{"compound": "zinc-blende SiGe", "space_group": "F-43m", "system": "+2.25% shear strain between [110] and [001]", "method": "AM05", "ΔE vs. the undeformed cell [meV/atom]": 2.463, "shear stress [GPa]": 1.584}
{"compound": "TiMoCN", "space_group": "P3m1, trigonal", "system": "+0.5% uniaxial strain parallel to [0001]", "method": "SevenNet-l3i5 (machine-learned potential)", "ΔE vs. the undeformed cell [meV/atom]": 0.392, "stress along the uniaxial loading direction (positive for tension) [GPa]": 2.375}
{"compound": "ordered In0.75Ga0.25P", "space_group": "Cm, monoclinic", "system": "constrained to the In3GaAs4 lattice", "method": "MACE-MPA-0 (machine-learned potential)", "lowest zone-centre optic mode frequency (negative when imaginary) [1/cm]": 65.32}
{"compound": "rhombohedral Sb", "space_group": "R-3m", "system": "at 4.5 GPa", "method": "PET-OMat-S (machine-learned potential)", "volume per atom [Å³/atom]": 28.7, "expt.": "Sb (R-3m) at ambient pressure: volume 29.99 Å³/atom (78 K, diffraction)"}
{"compound": "SrNiMnAs2", "space_group": "I-4m2", "method": "DFT (PBEsol)", "near-Fermi-level density of states (DOS, window half-width ≈ 0.2 eV) [states/eV per atom]": 0.608, "spin polarization near EF [%]": 37.48, "largest on-site spin moment [μB]": 2.806}
{"compound": "Ag5PS4Cl2", "space_group": "Amm2, orthorhombic", "method": "DFT (PBEsol)", "volume per atom [Å³/atom]": 20.5, "expt.": "volume 21.53 Å³/atom (diffraction)"}
{"compound": "Y4P3F3", "space_group": "P2/m, monoclinic", "method": "DFT (PBE)", "average nearest-neighbor distance at the 4-coordinate P site [Å]": 2.813}
{"compound": "Y2Sc3InN6", "space_group": "C2/m", "method": "DFT (LDA)", "volume per atom [Å³/atom]": 12.2}
{"compound": "As4O3S3", "space_group": "C2, monoclinic", "method": "PBE+D3(BJ)", "lowest zone-centre optic mode frequency (negative when imaginary) [1/cm]": 33.58}
{"compound": "HfZrTa2Te8", "space_group": "P2/m", "method": "r²SCAN+D3(BJ)", "minimum first-shell distance around Hf [Å]": 2.853, "longest Hf bond length in the first coordination shell [Å]": 2.854}
{"compound": "δ-niobium mononitride", "method": "BLYP", "near-Fermi-level density of states (DOS, window half-width ≈ 0.2 eV) [states/eV per atom]": 0.528, "average Fermi velocity [10⁵ m/s]": 7.590}
{"compound": "Zr2Fe3Ga", "space_group": "P63/mmc, hexagonal", "method": "revTPSS", "magnetic moment per atom [μB per atom]": 0.63}
{"compound": "ordered In0.4Ga0.6As", "space_group": "R3m, rhombohedral", "method": "DFT (PBE)", "formation energy per atom [eV atom⁻¹]": -0.28}
{"compound": "Cr3Hf2ZrN6", "space_group": "Amm2", "method": "PET-OMat-S (machine-learned potential)", "volume per atom [Å³/atom]": 10.6}
{"compound": "ordered In0.6Al0.4P", "space_group": "R3m, rhombohedral", "system": "+1.6% uniaxial strain parallel to [0001]", "method": "GFN1-xTB (tight binding)", "ΔE vs. the undeformed cell [meV/atom]": 1.927, "stress along the uniaxial loading direction (positive for tension) [GPa]": 1.591}
{"compound": "ZrSi5N8", "space_group": "Pm, monoclinic", "system": "biaxially strained by -0.8% in the (100) plane", "method": "WC", "theoretical Eg (direct) [eV]": 2.559}
{"compound": "AlBN2", "space_group": "P3m1, trigonal", "system": "biaxially strained by +1.5% in the (0001) plane", "method": "GW (G0W0@LDA)", "theoretical Eg (direct) [eV]": 6.487}
{"compound": "GaB3N2P2", "space_group": "Amm2", "method": "PBE0", "theoretical Eg (direct) [eV]": 1.300}
{"compound": "Zr2S3Te", "space_group": "P3m1", "system": "on the lattice of Sn2S3Te", "method": "PBE+D3(BJ)", "theoretical electronic band gap [eV]": 0.00}
{"compound": "HfPtS4", "space_group": "P2/m, monoclinic", "system": "biaxially strained by -1.2% in the (100) plane", "method": "SevenNet-0+D3(BJ) (machine-learned potential)", "lowest zone-centre optic mode frequency (negative when imaginary) [1/cm]": 42.53}
{"compound": "Ga4As3F3", "space_group": "C2", "method": "DFT (PBE)", "volume per atom [Å³/atom]": 19.7}
{"compound": "ordered Ge0.25Si0.75O2", "space_group": "C2/m, monoclinic", "system": "biaxially strained by +2% in the (100) plane", "method": "DFT (r2SCAN)", "lowest zone-centre optic mode frequency (negative when imaginary) [1/cm]": 232.8, "mean clamped-ion dielectric constant": 3.492, "zero-frequency electronic refractive index (directional average)": 1.869}
{"compound": "tungsten tetraboride (WB4)", "space_group": "Immm, orthorhombic", "method": "MACE-MPA-0 (machine-learned potential)", "compression modulus [GPa]": 263, "expt.": "WB4 (hexagonal hP10, P63/mmc): bulk modulus 262.5 GPa (single crystal, 295 K, single-crystal X-ray diffraction under pressure to 54 GPa)"}
{"compound": "Fe2NiCu", "space_group": "Cm, monoclinic", "method": "DFT (LDA)", "volumetric mass density [g cm⁻³]": 9.216, "mean nearest-neighbour distance [Å]": 2.418, "unit cell dimension a [Å]": 9.069, "b [Å]": 2.418, "length of lattice vector c [Å]": 4.335, "β (conventional cell) [°]": 117.5}